Benchmark for chalcopyrite CuTlS2 (I-42d)

### Lattice constant a
| source | value | notes |
|---|---|---|
| DFT (r2SCAN) | 5.623 Å | calculated |
| lab | 5.58 Å | chalcopyrite, 298 K |
| lab | 5.591 Å | diffraction |

### Formation energy
| source | value | notes |
|---|---|---|
| PET-OMAD-S (machine-learned potential) | -0.257 eV/atom | calculated |
| r²SCAN+rVV10 | -0.315 eV/atom | calculated |
| DFT (r2SCAN) | -0.321 eV/atom | calculated |
| r²SCANh | -0.343 eV/atom | calculated |
| DFT (PBE) | -0.231 eV/atom | calculated |
| DFT (PBEsol) | -0.253 eV/atom | calculated |
| hybrid DFT (HSE06) | -0.308 eV/atom | calculated |
| lab | -98.61 kJ/mol, or -0.2555 eV/atom | formation enthalpy, 298 K, EMF with liquid electrolyte |
| lab | -93.59 kJ/mol, or -0.2425 eV/atom | formation enthalpy, 298 K, EMF with Cu4RbCl3I2 solid electrolyte |

### Density
| source | value | notes |
|---|---|---|
| DFT (r2SCAN) | 6.19 g/cm³ | calculated |
| hybrid DFT (HSE06) | 6.17 g/cm³ | calculated |
| r²SCAN+rVV10 | 6.28 g/cm³ | calculated |
| r²SCANh | 6.24 g/cm³ | calculated |
| DFT (PBE) | 5.98 g/cm³ | calculated |
| lab | 6.32 g/cm³ | chalcopyrite |
| lab | 6.07 g/cm³ | chalcopyrite |

### Lattice constant c
| source | value | notes |
|---|---|---|
| DFT (r2SCAN) | 11.26 Å | calculated |
| lab | 11.17 Å | chalcopyrite, 298 K |
| lab | 11.16 Å | chalcopyrite, 298 K |
| lab | 11.193 Å | diffraction |

### Volume
| source | value | notes |
|---|---|---|
| r²SCANh | 22.1 Å³/atom | calculated |
| r²SCAN+rVV10 | 21.94 Å³/atom | calculated |
| DFT (PBEsol) | 21.77 Å³/atom | calculated |
| hybrid DFT (HSE06) | 22.35 Å³/atom | calculated |
| PET-OMAD-S (machine-learned potential) | 21.76 Å³/atom | calculated |
| DFT (PBE) | 23.05 Å³/atom | calculated |
| DFT (r2SCAN) | 22.28 Å³/atom | calculated |
| lab | 21.87 Å³/atom | diffraction |